Calculated properties

HSE06 hybrid DFT run on CsKNa2Te2 (P21/m) finished: average bond length from Te to its 4 closest atoms = 3.156 Å
HSE06 hybrid DFT run on Cu2In2SiS6 (Cc, No. 9), neutral In-on-Si antisite (In_Si), 44-atom cell finished: calculated largest energy gap near the Fermi level = 1.613 eV, calculated energy of the lowest unoccupied state relative to the highest occupied state = 0.000 eV
r2SCAN meta-GGA run on Fe2CoNi (Pmmm, No. 47), (110)-oriented surface, 4.0 Å film finished: magnetic moment per atom = 2.1 Bohr magnetons per atom
DFT (PBEsol) run on Np2Ni2In (P4/mbm, No. 127), (100)-oriented surface, 10.5 Å film (remark: not the ground state) finished: surface energy per unit area = 1.6 J/m2
r2SCAN meta-GGA run on rhombohedral perovskite barium cerate finished: enthalpy of formation = -3.5 eV/atom; vs experimental value: BaCeO3 (Pnma): formation enthalpy = -1690 kJ/mol (298.15 K, solution calorimetry in HCl + KI)
HSE06 hybrid DFT run on Rb2Pt4Se3S3 (P1) finished: direction-averaged hole mass mh (harmonic mean) = 1.039 mₑ, ΔE_mix vs. R-3m RbPt2Se3 and R-3m RbPt2S3 = 4.243 meV per atom
DFT (PBEsol) run on USn3 (Pm-3m, No. 221), (111)-oriented surface, 7.9 Å film (remark: not the ground state; doubtful) finished: mean density of states in a window of roughly ±0.2 eV centred on EF = 1.848 states/eV per atom, electron spin polarization in an energy window around EF = 17.89 %, maximum atom-resolved spin moment = 2.295 μB
r2SCAN meta-GGA run on OsAl, film, in (110) orientation,, about 11 Å thick, with Ir for the outermost Os finished: mean density of states in a window of roughly ±0.2 eV centred on EF = 0.607 states/eV per atom